We ran r2SCAN on Cu2AlInO4 (space group P2/m) and found that its volume is 11.7 Å^3/atom. When Fe₂Ni₇ (space group P3̄1m) is calculated with EAM (force field), the volume is 10.6 Å^3/atom. When Ga₂LaSi₂ (space group P3̄m1) is calculated with r2SCAN, the volume is 21.8 Å^3/atom. We ran SevenNet-l3i5+D3(BJ) (machine-learned potential) on Ca₄O₅Zn (space group I4) and found that its volume is 13.0 Å^3/atom. We ran r2SCAN on Ba2Ag2Cu2SeS3 (space group Cm) and found that its volume is 22.7 Å^3/atom. We ran PBEsol on Ba2RhNi2 (space group R-3m) and found that its volume is 28.5 Å^3/atom. We ran PET-OMat-S (machine-learned potential) on FeGe₂NaO₆ (space group C2/c) (remark: not the ground state) and found that its volume is 12.2 Å^3/atom. We ran PBEsol on chalcopyrite CdP₂Si and found that its volume is 20.9 Å^3/atom. When MgRuNiGa (space group F-43m) is calculated with PBEsol, the volume is 13.1 Å^3/atom. We ran r2SCAN on ZnTe (space group P63mc) and found that its volume is 28.6 Å^3/atom. Measurements on ZnTe (F-43m) find a volume of 28.08 Å³/atom (diffraction). When Pt₂Si (space group I4/mmm) is calculated with HSE06, the volume is 15.3 Å^3/atom. In experiments on Pt2Si (I4/mmm), the volume is 15.49 Å³/atom (diffraction). When ordered Al₂Te₁.₅S₁.₅ (space group Cm) is calculated with r2SCAN, the volume is 28.1 Å^3/atom. We ran PBEsol on O₄SiSr₂ (space group Fddd) and found that its volume is 14.9 Å^3/atom. When AsBiCu₆Te₈ (space group Amm2) is calculated with PET-OMAD-S (machine-learned potential), the volume is 27.1 Å^3/atom. When Bi₂MnP₂Ru (space group Pm) is calculated with r2SCAN, the volume is 20.2 Å^3/atom. When Zn3Sb2O6 (space group P21/c) is calculated with r2SCAN, the volume is 16.3 Å^3/atom. When B₃Hf₂ (space group Cmcm) is calculated with PET-MAD-S 1.6 (machine-learned potential), the volume is 11.0 Å^3/atom. We ran r2SCAN on Al₂As₃In₂N (space group Amm2) and found that its volume is 21.8 Å^3/atom. We ran PET-OMAD-S (machine-learned potential) on Sn2SiSe2S2 (space group Cm) and found that its volume is 27.1 Å^3/atom. We ran PET-OMAD-S (machine-learned potential) on Ga₃Ti₂Zn (space group P2/m) and found that its volume is 14.9 Å^3/atom. We ran r2SCAN on HfTiZr2O2 (space group Pm) and found that its volume is 14.9 Å^3/atom. When ordered Ge₀.₂Si₀.₈ (space group I4₁/amd) is calculated with r2SCAN, the volume is 20.6 Å^3/atom. When Al₂As₅GaIn₂ (space group C2) is calculated with r2SCAN, the volume is 24.9 Å^3/atom. When GeZr₂ (space group P6̄2m) is calculated with PET-OMAD-S (machine-learned potential), the volume is 19.7 Å^3/atom.